DFT results

tetragonal LiAlO₂ (P4₁2₁2) was studied in PBE0, where its Debye temperature equals 700 K. Experimentally, LiAlO2 (phase not stated) has a Debye temperature of 676 K (calorimetric, low-temperature heat capacity). trigonal Cs₃Bi₂I₆Cl₃ (P3̄m1) (lattice parameters and atomic positions from r2SCAN+rVV10) was studied in LC-ωPBE, where its calculated band gap equals 6.89 eV. In experiments on Cs3Bi2I6Cl3 (P-3m1), the optical gap is 2.07 eV. Within DFT-PBEsol, rock-salt ThN (Fm-3m) is found to have a formation energy of -1.68 eV per atom. When ThN (Fm-3m) is measured, the formation enthalpy is -379 kJ/mol (298.15 K, derived from the decomposition pressure of Th3N4). Au2HfAl (Fm-3m) was studied in OFR2, where its lattice constant a equals 6.538 Å. When it is measured, a = 6.55 Å (Cu2AlMn type, from two-phase alloy of this nominal composition, X-ray powder diffraction). NaNO2 (Imm2) was studied in PBEsol, Reuss's bound, as under hydrostatic pressure, where its bulk modulus equals 24 GPa. Experimentally, it has a bulk modulus of 21.9 GPa (single crystal, X-ray diffraction in a diamond anvil cell). CsCl-type RhAl was studied in PBE0, where its volume equals 13.1 Å³ per atom. rock-salt CoO (Fm-3m) was studied in B3LYP (remark: without LO-TO splitting), where its highest zone-center phonon equals 315 cm⁻¹. In the lab, it shows a highest zone-centre phonon of 335.7 cm⁻¹ (rocksalt, paramagnetic, single crystal, 295 K, infrared reflectivity). Within HSE06, corrected for spin-orbit coupling, Al2W3O12 (Pbcn) is found to have a formation energy of -2.43 eV per atom. hexagonal K₂Si₄O₉ (P6₃/m) was studied in r2SCAN0, where its lattice constant a equals 6.582 Å and its lattice constant c equals 9.481 Å. Measurements on it find a = 6.612, c = 9.51 Å (high-pressure phase K2SiSi3O9). Within HSE06+D3, orthorhombic Ag₂WO₄ (Pnn2) (remark: the highest polar mode's) is found to have a TO phonon at Γ of 929 cm⁻¹. Within revPBE+D3, hexagonal EuAuSb (P6₃/mmc) is found to have a magnetic moment of 2.33 μB per atom. Measurements on it find a saturation moment per atom of 2.28 μB (single crystal, in a saturating field, along c, Isothermal magnetization at 2 K). ZnO was studied in RPBE, where its elastic constant C33 equals 186 GPa, its elastic constant C44 equals 37.2 GPa and its elastic constant C66 equals 41.3 GPa. As measured, it has a C33 of 218 GPa (zincite, single crystal, 298 K), a C44 of 42.5 GPa (hexagonal, single crystal, 293 K) and a C66 of 44.6 GPa (wurtzite). ZrSiS (P4/nmm) was studied in OFR2, where its bulk modulus equals 138 GPa. As measured, ZrSiS (P4/nmm) has a bulk modulus of 141 GPa (tetragonal PbFCl-type, high-pressure synchrotron XRD). Within HSE06+D3, cotunnite-type SnCl₂ is found to have a formation energy of -1.15 eV per atom. Experimentally, it has a formation enthalpy of -331 kJ/mol, or -1.14 eV/atom (orthorhombic). Within revTPSS, hexagonal SmPd₂Al₃ (P6/mmm) is found to have a formation energy of -0.84 eV per atom. Within DFT-PBEsol, grossite (CaAl₄O₇) is found to have a lattice constant a of 12.891 Å, a lattice constant b of 8.908 Å and a lattice constant c of 5.441 Å. In experiments on it, a = 12.894, b = 8.89, c = 5.449 Å (powder, X-ray diffraction, on the paper's own axes). Ruddlesden-Popper Ba₃Zr₂S₇ (P4₂/mnm) was studied in vdW-DF-cx, where its calculated least direct gap equals 0.88 eV. In experiments on Ba3Zr2S7 (P42/mnm), the band gap is 1.28 eV (single crystal, 295 K, photoluminescence peak). PbFCl-type SrClF was studied in RPBE, where its volume equals 21.7 Å³ per atom. As measured, it has a volume of 19.74 Å³/atom (diffraction). rock-salt TmTe (Fm-3m) (4f electrons in the valence) was studied in BLYP, where its magnetic moment equals 0.54 μB per atom. Nb₂SnC MAX phase was studied in r2SCAN+D4, where its lattice constant a equals 3.256 Å and its lattice constant c equals 13.762 Å. Experimentally, it has a = 3.239, c = 13.87 Å (211 MAX phase, hexagonal, powder, 300 K, synchrotron XRD). Within HSEsol, skutterudite LaRu₄Sb₁₂ (remark: perhaps far from converged in the k-mesh) is found to have an isotropic shear modulus of 61.2 GPa, an isotropic Young's modulus of 157 GPa, an isotropic Poisson's ratio of 0.280, an elastic constant C11 of 236 GPa, an elastic constant C12 of 60.3 GPa and an elastic constant C13 of 60.3 GPa. Measurements on it find a C11 of 167.6 GPa (single crystal, 77 K, ultrasound). sylvanite (AgAuTe₄) was studied in B3LYP, where its elastic constant C33 equals 56.4 GPa, its elastic constant C44 equals 11.2 GPa and its elastic constant C66 equals 13.0 GPa. pyrite-type SiP2 (Pa-3) was studied in revTPSS, where its formation energy equals -0.19 eV per atom. Within HSE06+D3, brucite Mg(OH)₂ (P3̄m1) (remark: the highest polar mode's) is found to have a TO phonon at Γ of 3901 cm⁻¹. Within BEEF-vdW, Co2MnSn (Fm-3m) is found to have a spin moment of Co of 1.01 μB and a spin moment of Mn of 3.25 μB. Experimentally, Co2MnSn (Fm-3m) has an ordered moment of 0.75 μB (L2_1, for Co) and an ordered moment of 3.6 μB (L2_1, for Mn). CdP4 (P21/c) was studied in r2SCAN+rVV10, where its formation energy equals -0.14 eV per atom. CaO was studied in DFT-r2SCAN, where its volume equals 13.8 Å³ per atom. In experiments on CaO (Fm-3m), the volume is 13.91 Å³/atom (diffraction). Within BEEF-vdW, Sr-åkermanite (Sr₂MgSi₂O₇) (P4̄2₁m) is found to have a volume of 14.4 Å³ per atom. In the lab, it shows a volume of 13.81 Å³/atom (293 K, diffraction). Within DFT-r2SCAN, Be3Mn4Si3O12S (P-43n) (remark: in its own antiferromagnetic order) is found to have a magnetic moment of 0.00 μB per atom. Within HLE17, NaSc(SeO3)2 (Pnma) (on the r2SCAN structure) is found to have a calculated least direct gap of 4.35 eV. When it is measured, the optical gap is 5.5 eV (298 K, UV-vis diffuse reflectance). cubic TiBr₄ (Pa3̄) was studied in DFT-r2SCAN, where its formation energy equals -1.37 eV per atom. When TiBr4 (Pa-3) is measured, the formation enthalpy is -616.5 kJ/mol, or -1.278 eV/atom (powder, 298.15 K, calorimetry of the direct reaction of titanium with bromine). Within CAM-B3LYP, tetragonal TlSe (I4/mcm) (lattice parameters and atomic positions from r2SCAN+rVV10) is found to have a calculated least direct gap of 3.44 eV. Experimentally, it has a smallest direct gap of 1.05 eV (along c, polarised optical measurement).